DFT results

We ran PBEsol+D3 on the (0 0 1) face of cubic GeO2 (space group No. 205) (7.1 Å slab) and found that its calculated smallest direct gap is 1.478 eV. Measurements on bulk GeO2 (rutile, P42/mnm) find a band gap of 4.68 eV (10 K, optical absorption).

We ran r²SCAN on Pb substituting for In (next to 6 Te) in In2GaTe2Se (space group P3m1) (25% Pb) and found that its lattice constant a is 4.291 Å, its lattice constant c is 10.54 Å, its mean distance from the doped site to its 6 nearest neighbours is 3.254 Å and its change in volume per atom is 3.161 %.

When the (001) surface of rutile VO2 (space group P42/mnm) (7.0 Å film) is calculated with SevenNet-l3i5 (machine-learned potential), the surface energy is 1.30 J/m2.

We ran GGA-PBEsol on monoclinic Hf3VO8 (space group No. 12) and found that its density is 8.437 g/cm³, its mean distance to the nearest neighbour is 1.989 Å, its lattice constant a is 9.439 Å, its lattice constant b is 6.268 Å, its lattice constant c is 4.753 Å and its β of the conventional cell is 90.20 °.

We ran GGA-PBE on the (100) surface of PdNiSi2 (space group Pmn21) (6.8 Å film) and found that its mean distance to the nearest neighbour is 2.304 Å, its distance between the film's outermost nuclei is 5.017 Å and its shortest distance between two atoms is 2.230 Å.

We ran GGA-PBE on the (1 0 0) face of orthorhombic Na2PdAs2 (space group No. 63) (6.0 Å slab) and found that its surface energy is 0.17 J/m2.

When the (11-20) surface of PtSeTe (space group P3m1) (9.8 Å film) is calculated with LDA, the density of states within about 0.2 eV of the Fermi level is 0.414 states/eV per atom.

When rhombohedral NbSSe (space group No. 160) is calculated with PBE+D2, the calculated band gap is 0.00 eV.

When the (0 1 0) face of orthorhombic Hf2CN (space group No. 59) (9.1 Å slab) is calculated with GGA-PBEsol, the mean distance to the nearest neighbour is 2.191 Å, the distance between the film's outermost nuclei is 6.893 Å and the shortest distance between two atoms is 2.091 Å.

We ran GGA-PBEsol on the (1 0 1) face of tetragonal CaCo2As2 (space group No. 139) (7.4 Å slab) and found that its net moment is 0.00 μB/atom.

When a neutral vacant fluorine site (Va_{F}) (site 3 of 3) in orthorhombic ordered Mg0.75Zn0.25F2 (space group No. 65) (24-atom host supercell) is calculated with GGA-PBEsol, the net spin moment of the cell is 0.969 μB and the largest spin moment on one atom is 0.035 μB.

When the (0 0 1) face of rock salt ZnO (17.1 Å slab) is calculated with GGA-PBE, the electron affinity is 4.21 eV. In experiments on ZnO (P63mc), the electron affinity is 4.2 eV.